DFT results

PET-OMat-S (machine-learned potential) predicts that Ti₆BSn₂ (space group P6̄2m) has an incompressibility of 115 GPa.
GGA-PBE gives In2AlPAs2 (space group Imm2) a cell parameter a of 4.191 Å, a b-axis length of 4.212 Å, a length of lattice vector c of 17.89 Å, a volumetric mass density of 4.600 g/cm³ and an average nearest-neighbor distance of 2.544 Å.
EAM (force field) predicts that FePtNi₆ (space group Pmm2) (+2% biaxial strain in the (010) plane, other dimensions held) has a strain energy Es of 10.51 meV/atom and a mean in-plane stress σ∥ (positive = tensile) of 7.193 GPa.
r²SCAN gives MgSi₂ (space group R3̄m) (+1.6% uniaxial strain along [0001]) a calculated E_gap of 0.00 eV.
PBE0@PBE predicts that ZnSnO₂ (space group P4mm) has a calculated E_gap of 2.90 eV.
GGA-PBE gives LaAgPb₅ (space group P4/mmm) (-0.75% biaxial strain in the (001) plane) a cell volume per atom of 30.8 Å³/atom.
GGA-PBE predicts that wurtzite GaSb (space group P63mc) has a cell volume per atom of 30.0 Å³/atom.
GGA-PBE predicts that Ir3PtNiSi5 (space group P4mm) has a cell volume per atom of 13.3 Å³/atom.
CHGNet 0.3.0+D3(BJ) (machine-learned potential) gives KYS₂ (space group R3̄m) (at 3 GPa) a lowest zone-center optical phonon frequency (negative if imaginary) of 106.6 cm^-1.
B3LYP gives cubic boron arsenide (space group F4̄3m) a calculated E_gap of 2.58 eV. Experimentally, it has a band gap of 1.82 eV (cubic (zinc blende), single crystal, 300 K, UV-visible absorption).
MACE-MPA-0 (machine-learned potential) predicts that YBa₂NbO₆ (space group P4/mmm) has a cell volume per atom of 15.9 Å³/atom. When YBa2NbO6 (Fm-3m) is measured, the volume is 14.99 Å³/atom (diffraction).
PET-OMAD-S (machine-learned potential) gives B₁₃C₂ (space group R3̄m) (remark: without LO-TO splitting) a top zone-centre optical mode of 1532 cm^-1.
PBE+D3(BJ) gives GeHg₂SnO₅ (space group P3m1) (at 4.5 GPa) a cell volume per atom of 13.6 Å³/atom.
optB86b-vdW gives W3Ge2Si4 (space group Cm) (+0.75% biaxial strain in the (100) plane) (remark: doubtful) a D(E) averaged from about 0.2 eV below to about 0.2 eV above EF of 0.121 states/eV per atom.
PET-OMAD-S (machine-learned potential) gives GeBi₂Se₂Te₂ (space group I4̄m2) a lowest zone-center optical phonon frequency (negative if imaginary) of -85.43 cm^-1.
GGA-PBEsol predicts that SnSi₃O₈ (space group Imm2) has an electron effective mass m* of 0.37 m0.
GGA-PBEsol gives NbMo5 (space group Cmmm) (+2% biaxial strain in the (001) plane, other dimensions held) (remark: doubtful) a strain energy Es of 21.13 meV/atom.
optB88-vdW predicts that PbZnSTe (space group P4/mmm) has a cell volume per atom of 27.1 Å³/atom.
GGA-PBE gives Mg₄ZnSe₅ (space group I4/m) a lowest zone-center optical phonon frequency (negative if imaginary) of -27.50 cm^-1.
GGA-PBE predicts that Eu₂SeTe (space group R3̄m) has a cell parameter a of 4.451 Å, a length of lattice vector c of 21.92 Å, a volumetric mass density of 6.764 g/cm³, an average nearest-neighbor distance of 3.118 Å, a minimum distance from Te to its nearest neighbors of 3.227 Å and a maximum first-shell bond length around tellurium of 3.227 Å.
GGA-PBE gives Ru₂FeNiSi₈ (space group R3m) a volumetric mass density of 5.301 g/cm³, an average nearest-neighbor distance of 2.361 Å, a cell parameter a of 3.830 Å, a length of lattice vector c of 40.06 Å and an average Fe-site bond length (8 nearest neighbors) of 2.325 Å.
PBEsol+D3(BJ) predicts that CsLiSnN2 (space group P-4m2) (+1% biaxial strain in the (001) plane) has an electron effective mass m* of 0.21 m0.
MACE-MPA-0 (machine-learned potential) gives Ni₅CoSn₂ (space group Amm2) (at 5 GPa) a cell volume per atom of 12.6 Å³/atom.
GGA-PBEsol gives ScNbCo₂Sb₂ (space group R3m) a calculated E_gap of 0.96 eV.
GGA-PBEsol predicts that LiPbAlBi₂ (space group Pmmm) (+3.6% biaxial strain in the (001) plane, other dimensions held) (remark: doubtful: the k-mesh, or the interpolation on it, may be too coarse) has a D(E) averaged from about 0.2 eV below to about 0.2 eV above EF of 0.564 states/eV per atom.
PET-OMat-S (machine-learned potential) predicts that RuIrNi (space group P3m1) has a lowest zone-center optical phonon frequency (negative if imaginary) of 107.1 cm^-1.
r²SCAN gives In₅AlP₆ (space group Cm) (+3% uniaxial strain along [001]) a maximum first-shell bond length around aluminum of 2.434 Å and an average strain perpendicular to the loading direction of -1.003 %.
optB88-vdW predicts that NaSb (space group P4/mmm) has a D(E) averaged from about 0.2 eV below to about 0.2 eV above EF of 0.351 states/eV per atom and a Fermi velocity averaged over the Fermi surface of 11.10 10⁵ m/s.
GGA-PBE predicts that cobalt disilicide (space group Cmce) has a D(E) averaged from about 0.4 eV below to about 0.4 eV above EF of 0.305 states/eV per atom.
PET-OMat-S (machine-learned potential) gives Pb2Se2VO8Cl (space group P21) (at 6 GPa) a cell volume per atom of 14.8 Å³/atom. In the lab, Pb2Se2VO8Cl (P21) at ambient pressure shows a volume of 15.75 Å³/atom (293 K, diffraction).
GGA-PBEsol predicts that Cd5S4Te (space group R-3m) has a volumetric mass density of 6.430 g/cm³, an average nearest-neighbor distance of 2.730 Å, a cell parameter a of 3.885 Å, a length of lattice vector c of 48.48 Å and an average Cd-site bond length (6 nearest neighbors) of 2.768 Å.
PBE+D3(BJ) gives MgPbS₂ (space group Pmmn) (+2% uniaxial strain along [100], other dimensions held) a calculated E_gap of 1.20 eV.